Simulation summary

| formula | symmetry | system | method | remark | result | observed |
|---|---|---|---|---|---|---|
| trigonal YGaO₃ | No. 156 | - | MACE-MPA-0+D3(BJ) (machine-learned potential) | - | volume per atom 12.6 Å3/atom | - |
| alpha-quartz GeO₂ | No. 154 | +2% (0001) biaxial strain | SevenNet-0 (machine-learned potential) | - | strain energy 2.096 meV per atom; ⟨σ∥⟩ (tension positive) 1.139 GPa | - |
| monoclinic AgAl₃ | No. 12 | initial space group C2/m | EAM (force field) | - | volume per atom 16.7 Å3/atom | - |
| trigonal HfVSe₄ | No. 164 | -2% (0001) biaxial strain | GGA-PBE | - | net magnetization 0.18 μB/atom | - |
| lonsdaleite (C) | - | - | GW (G0W0 from PBE) | - | calculated band gap 4.46 eV | C (diamond, Fd-3m): band gap 5.47 eV |
| Pb₂SSe | - | two-dimensional structure | LAK | doubtful | EA 2.42 eV | - |
| rhombohedral SrPbCl₄ | No. 166 | under uniaxial strain of +3% in the [112̄0] direction | HSE06@PBE | - | calculated smallest direct gap 5.324 eV | - |
| BaSrZrTiO6 | P4/n | - | GGA-PBEsol | - | volume per atom 13.2 Å3/atom | - |